First-principles data

## Zn4HgSSe4 (space group R3m), substitutional arsenic impurity at the selenium site (AsSe) (site 1 of 4), 1 out of 12
DFT-r2SCAN results
a-axis lattice constant: 4.009 angstrom
unit-cell edge length c: 50.10 angstrom
average bond length at the dopant site (4 nearest neighbors): 2.390 angstrom
change in average atomic volume: -0.215 %

## IrLaH6 (space group R-3m), substitutional hafnium impurity at the lanthanum site (HfLa), 1 out of 4
PBEsol+SOC results
remark: doubtful
net spin magnetic moment per cell: 0.485 Bohr magnetons
largest atomic spin magnetic moment: 0.217 Bohr magnetons
magnitude of the largest atomic orbital magnetic moment: 0.034 Bohr magnetons

## AlIn2NAs2(100) surface (space group I-4m2), thickness t = 5.9 Å
DFT (LDA) results
remark: doubtful: it includes the strain energy of another functional's geometry
γ_surf: 0.89 J/m2

## HgMnTe2 (space group R-3m), substitutional aluminum impurity at the mercury site (AlHg), 1 out of 7
DFT (LDA) results
DOS within ~0.4 eV of E_F: 0.505 states/eV per atom
spin polarization near the Fermi level: 10.83 %
net spin magnetic moment per cell: 23.06 Bohr magnetons
largest atomic spin magnetic moment: 3.692 Bohr magnetons

## VSCl (space group C2/m), 2D sheet, 1 ML
r²SCAN+D3(BJ) results
largest atomic spin magnetic moment: 1.833 Bohr magnetons

## AlAu3Ba4 (space group Pmm2), neutral aluminum-on-gold antisite (AlAu) (site 1 of 3), 32-atom host supercell
DFT-HSE06 results
DOS within ~0.4 eV of E_F: 0.664 states/eV per atom

## TlNaRb2F6 (space group Fm-3m), substitutional indium impurity at the thallium site (InTl), 1 out of 4
DFT-r2SCAN results
a-axis lattice constant: 8.763 angstrom
average bond length at the dopant site (6 nearest neighbors): 2.083 angstrom
change in average atomic volume: -1.085 %

## NiCu3 (space group C2/m), neutral Cu vacancy (site 1 of 3), 32-atom cell
optB88-vdW+U results
DOS within ~0.4 eV of E_F: 0.297 states/eV per atom

## HfTa4Nb5 (space group P4/mmm), (101) surface, 12.9 Å film
HISS results
electron work function: 3.70 eV

## GaInS3 (space group Cmc21)
DFT (LDA) results
median optical transition energy E_med: 5.281 eV

## Mn3Ba2As2O2(100) surface (space group I4/mmm), thickness t = 7.8 Å
DFT-PBEsol results
remark: not the ground state
average nearest-neighbor distance ⟨d_NN⟩: 2.277 angstrom
distance between the top and bottom atomic planes of the slab: 7.053 angstrom
shortest interatomic distance d_min: 1.939 angstrom

## Heusler MnCo2Si (space group Fm-3m), Ag substituting for Si, 1 in 8
DFT-r2SCAN results
DOS within ~0.4 eV of E_F: 0.429 states/eV per atom
spin polarization near the Fermi level: 41.44 %
net spin magnetic moment per cell: 37.7 Bohr magnetons
largest atomic spin magnetic moment: 3.230 Bohr magnetons

## AlGa3As2Sb2 (space group P1), neutral interstitial hydrogen (H_i), 32-atom host supercell
DFT-r2SCAN results
remark: doubtful: the moment doesn't fit the electron count, so bands are partly filled on this k-mesh
net spin magnetic moment per cell: 0.667 Bohr magnetons
largest atomic spin magnetic moment: 0.049 Bohr magnetons

## Pb7SnS8 (space group I4/mmm), Ag substituting for Pb (site 1 of 2), 1 in 14
PET-OMAD-S (machine-learned potential) results
substitution energy: 1.17 eV

## β-ZnP2 (space group P21/c), Pb substituting for Zn (site 1 of 2), 1 in 16
sX-LDA results
theoretical largest E_g near the Fermi energy: 0.447 eV
theoretical electronic gap between occupied and empty levels: 0.419 eV
experimental value: undoped ZnP2 (beta, monoclinic, P21/c): band gap 1.6 eV (exciton optical spectroscopy)

## CrU2N3 (space group Immm), substitutional sulfur impurity at the nitrogen site (SN) (next to 2 Cr), 16.7% S substitution
DFT-r2SCAN results
remark: doubtful
DOS within ~0.4 eV of E_F: 0.787 states/eV per atom
spin polarization near the Fermi level: 39.84 %
net spin magnetic moment per cell: 4.58 Bohr magnetons
largest atomic spin magnetic moment: 1.951 Bohr magnetons